Calculations on LiSr2BiO in P4/mmm with PBEsol (remark: doubtful: two programs disagree under PBEsol; without LO-TO splitting) yield a highest Γ-point phonon frequency of 273 1/cm. With LDA, we obtain for PF3 in Ama2 (at 1.5 GPa) (remark: without LO-TO splitting) a highest Γ-point phonon frequency of 831 1/cm. Calculations on BaAl2PbO6 in R-3 with HSE06 (remark: without LO-TO splitting) yield a highest Γ-point phonon frequency of 613 1/cm. With rVV10, we obtain for Mo2SSe2Te in R3m (+2.4% biaxial strain in the (0001) plane) (remark: without LO-TO splitting) a highest Γ-point phonon frequency of 388 1/cm. Calculations on intermetallic Pd5Pt in Cmmm with SevenNet-0 (machine-learned potential) (remark: without LO-TO splitting) yield a highest Γ-point phonon frequency of 164 1/cm. With PBEsol, we obtain for ZrKCs2OF5 in I4mm (remark: without LO-TO splitting) a highest Γ-point phonon frequency of 751 1/cm. Calculations on Cd3ZnSe3Te in Pm with optPBE-vdW (remark: without LO-TO splitting) yield a highest Γ-point phonon frequency of 195 1/cm. Calculations on copper arsenide (Cu2As) in P4/nmm with r2SCAN (remark: without LO-TO splitting) yield a highest Γ-point phonon frequency of 229 1/cm. With HSE06, we obtain for cadmium tin selenide (CdSnSe2) in P4/mmm (remark: without LO-TO splitting) a highest Γ-point phonon frequency of 119 1/cm. With rVV10, we obtain for TiZr2S3Se3 in P3m1 (remark: without LO-TO splitting) a highest Γ-point phonon frequency of 321 1/cm. With r2SCAN, we obtain for CoSi in Immm (remark: without LO-TO splitting) a highest Γ-point phonon frequency of 533 1/cm. In the lab, CoSi (B20 cubic, P213) shows a highest zone-centre phonon of 423.4 cm⁻¹ (single crystal, 40 K, inelastic neutron scattering). With HSE06, we obtain for intermetallic AuAg2Zn in P4/mmm (remark: without LO-TO splitting) a highest Γ-point phonon frequency of 168 1/cm. With MACE-MPA-0 (machine-learned potential), we obtain for gold gallium oxide (AuGaO2) in R-3m (remark: without LO-TO splitting) a highest Γ-point phonon frequency of 549 1/cm. Calculations on Ga2AsSb in Cm (-1.5% uniaxial strain along [100]) with PET-OMat-S (machine-learned potential) (remark: without LO-TO splitting) yield a highest Γ-point phonon frequency of 247 1/cm. Calculations on intermetallic Ta4NiIr7 in C2/m with PET-OMat-S (machine-learned potential) (remark: without LO-TO splitting) yield a highest Γ-point phonon frequency of 198 1/cm. Calculations on copper zirconium arsenide (Cu2ZrAs2) in P-3m1 with HSE06 (remark: without LO-TO splitting) yield a highest Γ-point phonon frequency of 225 1/cm. Calculations on potassium lutetium sulfide (KLuS2) in R-3m with PBEsol (remark: without LO-TO splitting) yield a highest Γ-point phonon frequency of 281 1/cm. When KLuS2 (R-3m) is measured, the highest zone-centre phonon is 287 cm⁻¹ (single crystal, 300 K, Raman). With PBEsol, we obtain for intermetallic In3AuBi4 in I-42m (on the lattice of In3AuSb4) (remark: without LO-TO splitting) a highest Γ-point phonon frequency of 167 1/cm. With r2SCAN, we obtain for Li2GeSe3 in Imm2 (remark: without LO-TO splitting) a highest Γ-point phonon frequency of 363 1/cm. With PBEsol, we obtain for intermetallic Zr2VMo2 in R-3m (on the lattice of Ti2VMo2) (remark: without LO-TO splitting) a highest Γ-point phonon frequency of 286 1/cm. With r2SCAN, we obtain for cesium rubidium magnesium chloride (CsRb2MgCl5) in Immm (remark: without LO-TO splitting) a highest Γ-point phonon frequency of 281 1/cm. Calculations on cadmium arsenide (CdAs2) in I4_122 with HSE06 (remark: without LO-TO splitting) yield a highest Γ-point phonon frequency of 265 1/cm. With HSE06, we obtain for intermetallic ZnPdNiIn in F-43m (remark: without LO-TO splitting) a highest Γ-point phonon frequency of 184 1/cm. With PET-OMat-S (machine-learned potential), we obtain for Rb2HfBr6 in I4/m (remark: without LO-TO splitting) a highest Γ-point phonon frequency of 192 1/cm. Calculations on nickel aluminum phosphide (NiAlP) in F-43m with LDA (remark: without LO-TO splitting) yield a highest Γ-point phonon frequency of 326 1/cm. Calculations on In4NPAs2 in R3m (-2% uniaxial strain along [1-100]) with PBEsol (remark: without LO-TO splitting) yield a highest Γ-point phonon frequency of 495 1/cm. With PET-OMat-S (machine-learned potential), we obtain for zirconium platinum nickel germanide (Zr2PtNiGe2) in P-4m2 (remark: without LO-TO splitting) a highest Γ-point phonon frequency of 239 1/cm. Calculations on Zn3HgBeS3Te2 in Cm with r2SCAN (remark: without LO-TO splitting) yield a highest Γ-point phonon frequency of 474 1/cm. Calculations on intermetallic Zr3CuZn2 in P4/mmm (on the lattice of Ti3CuZn2) with HSE06 (remark: without LO-TO splitting) yield a highest Γ-point phonon frequency of 255 1/cm. Calculations on CGe2Si5 in Pmm2 with r2SCAN (remark: without LO-TO splitting) yield a highest Γ-point phonon frequency of 575 1/cm. Calculations on potassium tantalum bismuth oxide (K3Ta2BiO9) in P-3m1 (+1.5% biaxial strain in the (0001) plane) with HSE06 (remark: without LO-TO splitting) yield a highest Γ-point phonon frequency of 869 1/cm. With HISS, we obtain for palladium copper silver oxide (Pd3CuAg2O6) in P2/m (remark: without LO-TO splitting) a highest Γ-point phonon frequency of 663 1/cm.